First-principles data

Formula; Symmetry; Case; Method; Remark; Calculated bandgap energy [eV]; measured
2H-MoSe₂; P6₃/mmc, No. 194; -; DFT-HSE06; -; 1.39; band gap 1.1 eV (2H, indirect)
PrSmS3; Pnma; -; DFT-HSE06; 4f levels left out; 1.50; -
triclinic In₂Rb₄S₅; P1̄, No. 2; -; DFT-HSE06; -; 3.15; -
CdInSbTe; Pca21; -; DFT-HSE06; -; 0.99; -
Sr3CaIr2O9; P-3m1; -; DFT-r2SCAN; -; 0.00; -
thortveitite-type Cd₂As₂O₇; C2/m, No. 12; -; r2SCANh; -; 3.51; -
monoclinic CuSc₂Sb₃; P2₁/m, No. 11; without spin polarization; r2SCAN+rVV10; -; 0.00; -
α-PbO; P4/nmm; -; G0W0 with spin-orbit coupling; -; 2.18; band gap 1.9 eV (tetragonal alpha-PbO, optical measurement)
triclinic Ta₂Bi₄O₁₁; P1̄, No. 2; -; DFT-HSE06; -; 4.07; -
monoclinic ordered CuInSe₀.₅S₁.₅; C2, No. 5; -; DFT-HSE06; -; 1.12; CuInSe0.5S1.5 (alloy, I-42d): band gap 1.33 eV (film, 295 K, optical transmission)
monoclinic Tl₃BSe₂S; P2₁/m, No. 11; -; DFT-HSE06; -; 1.22; -
Li3VO4; Pmn21; -; DFT-HSE06; -; 5.74; optical gap 3.87 eV (single crystal, UV-visible transmission edge)
rhombohedral CaHfB₂O₆; R3̄, No. 148; -; r2SCANh; -; 6.70; -
orthorhombic Ga₆Ca₅O₁₄; Cmc2₁, No. 36; -; PBE0; -; 5.63; -
triclinic SiAsS; P1̄, No. 2; -; DFT-HSE06; -; 1.93; -
cubic In₅NaS₈; F4̄3m, No. 216; -; r2SCAN+rVV10; -; 0.95; In5NaS8 (alloy, Fd-3m): band gap 2.4 eV (optical gap)
rhombohedral BiSrBaSbO₆; R3, No. 146; -; DFT-HSE06; -; 3.09; -
Cu2ZnGeSe2S2; Pmn21; -; DD-RSH-CAM with spin-orbit coupling; -; 1.97; Cu2ZnGeSe2S2 (alloy, I-4): band gap 1.69 eV (film, external quantum efficiency edge)
CdGaSbS; R3m; -; DD-r2SCANH with spin-orbit coupling; -; 0.84; -
rhombohedral NaOCN; R3m, No. 160; -; DFT-HSE06; -; 5.98; -
cubic BeZn₃Te₄; P4̄3m, No. 215; -; r2SCAN0; -; 3.68; -
trigonal Ta₄Ba₅O₁₅; P3̄m1, No. 164; -; DFT-HSE06; -; 4.55; band gap 4.5 eV (powder, diffuse reflectance)
BiAsO4; P21/c; -; DFT-HSE06; -; 4.84; -
tetragonal GeMoO₄; I4₁md, No. 109; -; DFT-HSE06; -; 0.53; -